Computed values

CeNiO6Te (P42nm, tetragonal)
functional: r2SCAN+U
atomic volume: 12.6 Å³ per atom

La3Nb8O24 (C2/m, monoclinic)
functional: r2SCAN+rVV10
atomic volume: 13.9 Å³ per atom

LuY15Ag16Se32 (P1)
functional: HSE06
atomic volume: 25.0 Å³ per atom

AgAsSe2 (R-3m)
functional: r2SCANh
atomic volume: 21.4 Å³ per atom
measured: volume 22.54 Å³/atom (diffraction)

perovskite CdO3V
functional: r²SCAN
atomic volume: 10.6 Å³ per atom

trisodium niobate (Pmn21, orthorhombic), no spin
functional: r2SCAN+U+rVV10
atomic volume: 14.4 Å³ per atom
measured: Na3NbO4 (C2/m): volume 12.25 Å³/atom (300 K, diffraction)

Mn2Ni5Si (P4/mmm, tetragonal)
functional: r²SCAN
atomic volume: 11.2 Å³ per atom

La3NiSi3 (Imm2, orthorhombic)
functional: r²SCAN
atomic volume: 23.6 Å³ per atom